Computed values

Compound & Space group & System & Functional & Remark & Result & lab value \\
\hline
BrHILa & R3m, No. 160 & at p = 1 GPa & MS1 & - & theoretical direct band gap 3.831 eV & - \\
HgMg$_3$Pb$_2$S$_6$ & P3m1, No. 156 & - & PET-OMat-S (machine-learned potential) & without LO-TO splitting & highest-frequency Γ mode without LO–TO splitting 336 1/cm & - \\
Co$_4$PtTi & F-43m, No. 216 & - & SevenNet-l3i5 (machine-learned potential) & without LO-TO splitting & highest-frequency Γ mode without LO–TO splitting 362 1/cm & - \\
O$_2$V & Fm-3m, No. 225 & - & PET-OMat-S (machine-learned potential) & - & atomic volume 9.2 Å^3/atom & O2V (P21/c): volume 9.84 Å³/atom (diffraction) \\
Br$_5$Rb$_4$Tl & I4, No. 79 & - & r²SCAN & - & mean electronic dielectric constant ε$_∞$ 2.740; n$_{avg}$ (long-wavelength limit, mean over directions) 1.655; optical birefringence (extraordinary minus ordinary) 0.018 & - \\
MgCd4Se5 & I-4m2 & - & r²SCAN & - & ΔH$_f$ -0.89 eV per atom & - \\
BaO$_8$S$_2$Sr & R-3, No. 148 & - & HISS+SOC & - & electron effective mass m* 0.49 m0 & - \\
BaCa$_4$Cd & P4/mmm, No. 123 & biaxially strained by +1.5% in the (001) plane & r2SCAN+D3(BJ)+SOC & - & average DOS within approximately ±0.2 eV of the Fermi level 0.978 states/eV per atom; strain-induced change in total energy 1.374 meV atom⁻¹; average in-plane stress (σ$_{xx}$ + σ$_{yy}$)/2 (tensile > 0) 0.369 GPa & - \\
Cd$_2$Se$_7$Zn$_5$ & R3m, No. 160 & - & GGA-PBEsol & - & electron effective mass m* 0.08 m0 & - \\
La$_2$MgO$_6$Ti & C2/m, No. 12 & - & rVV10 & doubtful: it includes the strain energy of another functional's geometry & ΔH$_f$ -3.51 eV per atom & - \\
In$_4$S$_7$Sn & P-3m1, No. 164 & using the SnIn$_4$Se$_7$ cell parameters & r2SCAN+rVV10 & - & mean nearest-neighbour (NN) spacing 2.671 Å; mean radius of the first coordination shell around the sulfur site 2.761 Å & - \\
Hg$_4$Se$_5$TeZn$_2$ & P3m1, No. 156 & biaxially strained by +3% in the (10-10) plane & PET-MAD-S 1.6 (machine-learned potential) & - & strain-induced change in total energy 11.77 meV atom⁻¹; average in-plane stress (σ$_{xx}$ + σ$_{yy}$)/2 (tensile > 0) 2.205 GPa & - \\
VW & Fd-3m, No. 227 & biaxially strained by +1.5% in the (111) plane, cell otherwise fixed & optB88-vdW & - & average DOS within approximately ±0.2 eV of the Fermi level 0.934 states/eV per atom; mean Fermi velocity ⟨v$_F$⟩ 5.010 10⁵ m/s & - \\
GaHf$_2$Mn$_3$ & R-3m, No. 166 & biaxially strained by -0.5% in the (0001) plane & GGA-PBEsol & - & atomic volume 14.0 Å^3/atom & - \\
Ba$_2$Ca$_4$GeSi$_3$Sr$_2$ & I4mm, No. 107 & - & r²SCAN & - & m$_h$* (harmonic average over directions) 0.369 m0 & - \\
La2ZnO2 & I4/mmm & - & GGA-PBEsol & - & atomic volume 21.2 Å^3/atom & - \\
TiNiPt5 & P4/mmm & - & PET-OMat-S (machine-learned potential) & - & atomic volume 15.7 Å^3/atom & - \\
Ag$_7$Sn & Fm-3m, No. 225 & - & HSE & - & lowest ω$_{opt}$(Γ) (< 0 if imaginary) 65.15 1/cm & - \\
NbRuAs & F-43m & - & DFT-LDA & without LO-TO splitting & highest-frequency Γ mode without LO–TO splitting 253 1/cm & - \\
Na2MoF5 & P4/mmm & - & DFT-LDA & not the ground state; doubtful: the gap is so narrow that the bands may be inverted & m$_h$* (harmonic average over directions) 4.956 m0 & - \\
Ga$_3$LaSc$_2$ & P4/mmm, No. 123 & biaxially strained by +1.6% in the (001) plane & r²SCAN & - & length of lattice vector a 3.524 Å; lattice parameter c 10.37 Å; calculated density 5.648 g cm⁻³; mean nearest-neighbour (NN) spacing 2.974 Å; shortest Ga nearest-neighbour distance 2.907 Å; d$_{max}$ from Ga to its first coordination shell 3.524 Å & - \\
CGe$_3$Si$_3$Sn & Pm, No. 6 & - & mBEEF & - & average DOS within approximately ±0.4 eV of the Fermi level 0.108 states/eV per atom & - \\
Nb$_3$S$_7$SeSn & P3m1, No. 156 & - & rVV10 & - & average DOS within approximately ±0.4 eV of the Fermi level 0.623 states/eV per atom & - \\
C$_3$Ir$_2$NPt$_2$Sr$_4$ & Fmmm, No. 69 & - & MACE-MPA-0 (machine-learned potential) & - & compression modulus 92 GPa & - \\